{"compound": "KSnSeS2", "space_group": "P1", "method": "r²SCAN", "static permittivity": 11.1}
{"compound": "CsRbInGaO4", "space_group": "I-4", "method": "r²SCAN", "static permittivity": 11.3}
{"compound": "NaSrGaF6", "space_group": "P312", "method": "PBEsol", "static permittivity": 7.5}
{"compound": "FrCdCl3", "space_group": "Pm-3m", "system": "+0.75% [110]/[001] shear strain", "method": "r²SCAN", "static permittivity": 9.8}
{"compound": "K3ClBr2", "space_group": "P-3m1", "method": "r²SCAN", "static permittivity": 4.8}
{"compound": "Y2TeH4", "space_group": "R-3m", "method": "r²SCAN", "static permittivity": 17.5}
{"compound": "Cd2Zn2S3Se", "space_group": "Pmm2", "method": "r²SCAN", "static permittivity": 9.3}
{"compound": "copper aluminum diselenide (CuAlSe2)", "space_group": "P6_3/mmc", "method": "PBEsol", "remark": "doubtful", "static permittivity": 10.8, "expt.": "CuAlSe2 (I-42d): static permittivity = 8.28 (in the basal plane, polarised infrared reflectivity)"}
{"compound": "NaLi3Sr2S4", "space_group": "Cm", "method": "PBEsol", "static permittivity": 9.7}
{"compound": "B2PAs", "space_group": "P-4m2", "system": "at 4 GPa", "method": "r²SCAN", "static permittivity": 9.1}
{"compound": "FrRbK2OBr2", "space_group": "I4mm", "method": "LDA", "remark": "doubtful", "static permittivity": 7.6}
{"compound": "InAl4Sb5", "space_group": "I-4m2", "system": "(001)-plane biaxial strain: -2.4%", "method": "r²SCAN+D3(BJ)-ATM", "static permittivity": 12.1}
{"compound": "Ag2In2GeO6", "space_group": "C2/m", "method": "PBEsol", "remark": "doubtful", "static permittivity": 8.5}
{"compound": "NaAgGa2S4", "space_group": "I-4", "method": "PBEsol", "static permittivity": 8.7}
{"compound": "Li2RbPSe2S2", "space_group": "Fmm2", "method": "r²SCAN+D4", "static permittivity": 7.3}
{"compound": "RbInO2", "space_group": "R-3m", "method": "PBEsol", "static permittivity": 11.5}
{"compound": "scandium chloride (ScCl3)", "space_group": "Pm-3m", "method": "r²SCAN", "static permittivity": 18.3}
{"compound": "LaSO3Cl", "space_group": "P21/m", "method": "r²SCAN", "static permittivity": 8.7}
{"compound": "Zn2SnTe4", "space_group": "I-4", "method": "r²SCAN", "remark": "doubtful", "static permittivity": 12.4}
{"compound": "ZnCdSSe", "space_group": "Cm", "system": "(001)-plane biaxial strain: -1%", "method": "r²SCAN", "static permittivity": 9.2}
{"compound": "Sr2SeTe", "space_group": "R-3m", "method": "PBEsol", "static permittivity": 11.7}
{"compound": "Ba3SrPb2S8", "space_group": "C2", "system": "on the lattice of Ba3SrSn2S8", "method": "PBEsol", "static permittivity": 12.9}
{"compound": "Ba4Sb3AsO14", "space_group": "C2/m", "method": "r²SCAN", "static permittivity": 23.0}
{"compound": "K2YO6Br", "space_group": "Fm-3m", "method": "r²SCAN+D3(BJ)-ATM", "static permittivity": 15.3}